Formula; Space group; System; Theory; Remark; Electron band mass [m0]; expt.
YScH6O6; P-6; -; LAK; -; 0.64; -
Al5P2As2Sb; I-4m2; same cell size and shape as Ga5P2As2Sb; DFT-PBE; -; 0.38; -
gallium aluminum nitride (Ga2AlN3); Cm; [100] axis strained uniaxially by +3%; DFT-PBEsol; -; 0.21; -
silica (SiO2); Ima2; (001) plane strained biaxially by +1.6%; DFT-PBEsol; -; 0.61; SiO2 (amorphous): electron mass = 0.5 m_e (film, tunnelling effective mass, thermally grown thin oxide, Fowler-Nordheim tunnelling)
scandium aluminum niobium oxide (ScAlNb2O8); C222; (010) plane strained biaxially by +2.4%; DFT-r2SCAN; doubtful; 0.53; -
ordered ZnS0.8Se0.2; R3m; at 12 GPa; DFT-PBEsol; -; 0.18; -
cubic lanthanum aluminate; Pm-3m; -; DFT-PBEsol; -; 0.53; -
lead hafnium tin oxide (Pb2HfSnO6); P4/mmm; at 5 GPa; DFT-r2SCAN; -; 0.29; -
cubic barium titanate; -; +1.8% shear deformation between [001] and [110]; MS2; doubtful: the result may have an error that comes from the set-up or the analysis; 0.63; BaTiO3 (P4mm): electron mass = 6.5 m_e (n-type)
CSi2O6; C222; -; SCAN; -; 0.53; -
ordered AlSb0.25As0.75; P-43m; [001] axis strained uniaxially by +1.5%; PBEsol+D3(BJ); -; 0.16; -
double perovskite Cs2AgAsCl6; -; -; LAK; -; 0.37; -
Ta2O5; Cmmm; +1% biaxial strain in the (100) plane; PBE+rVV10L; doubtful; 0.41; -
tungsten trioxide (WO3); P4/nmm; (001) plane strained biaxially by +1.5%; DFT (LDA); doubtful; 0.23; unstrained WO3 (P21/c): electron mass = 0.9 m_e (298 K, approximate value)
zinc indium aluminum oxide (Zn2InAl3O8); R-3m; +2.4% shear deformation between [1-100] and [0001]; PBE+D3(BJ); -; 0.30; -
barium lead hafnium oxide (BaPbHf2O6); P4/mmm; -; DFT-PBE; doubtful; 0.86; -
Ge6S3SeTe2; C2/m; -; DFT-r2SCAN; doubtful: the gap is so narrow that the bands may be inverted; 0.07; -
cubic SrTiO3; Pm-3m; at 20 GPa; DFT (LDA); -; 0.48; SrTiO3 (Pm-3m): electron mass = 1.8 mₑ (roughly, a density-of-states mass, at light doping, below 9 K, from the electronic specific heat, on Nb-doped single crystals)
Y2Sc2InN5; R3m; -2.25% uniaxial strain along [0001]; RPBE; -; 0.35; -
SnGeSi2O8; Imm2; [010] axis strained uniaxially by +1%; DFT-r2SCAN; -; 0.33; -
Cs2Ba2Cl3Br3; Pmm2; same cell size and shape as Cs2Pb2Cl3Br3; DFT-PBEsol; -; 0.41; -
In3GaTe2Se2; P3m1; [1-100] axis strained uniaxially by +1%; r2SCAN+D3(BJ); -; 0.10; -
TiSiC2; P6_3mc; -; mBJ; -; 0.42; -
SnGeSeTe; P4mm; -; DFT-PBE; doubtful: the gap is so narrow that the bands may be inverted; 0.28; -